DFT results

zinc hexafluorotitanate (Fm-3m, No. 225) | r2SCAN (remark: has imaginary modes; without LO-TO splitting) | top optical phonon: 682 cm⁻¹
rhombohedral cadmium uranate | r2SCAN (remark: without LO-TO splitting) | top optical phonon: 659 cm⁻¹
SrP3 (C2/m, No. 12) | r2SCAN (remark: without LO-TO splitting) | top optical phonon: 442 cm⁻¹
Sr3CoIrO6 (C2/c, No. 15) | r2SCAN+U (remark: without LO-TO splitting) | top optical phonon: 649 cm⁻¹
BaGa4O7 (P63/m, No. 176) | r2SCAN (remark: without LO-TO splitting) | top optical phonon: 819 cm⁻¹
AgInSiSe4 (I-4) | r2SCAN+rVV10 (remark: without LO-TO splitting) | top optical phonon: 415 cm⁻¹
lithium gallium selenide (Pna21, No. 33) | r2SCAN (remark: without LO-TO splitting) | top optical phonon: 353 cm⁻¹
chalcopyrite-type zinc germanium phosphide | r2SCAN (remark: without LO-TO splitting) | top optical phonon: 394 cm⁻¹ [experiment: highest zone-centre phonon 399 cm⁻¹ (optical phonon spectroscopy)]
Rb2Te2 (P-62m, No. 189) | r2SCAN+rVV10 (remark: without LO-TO splitting) | top optical phonon: 178 cm⁻¹
BaCr2(P2O7)2 (P-1) | r2SCAN+U (remark: without LO-TO splitting) | top optical phonon: 1233 cm⁻¹
SrCuInS3 (P21/m, No. 11) | r2SCAN (remark: without LO-TO splitting) | top optical phonon: 300 cm⁻¹
K3LaTe2O9 (P63/mmc, No. 194) | r2SCAN (remark: has imaginary modes; without LO-TO splitting) | top optical phonon: 825 cm⁻¹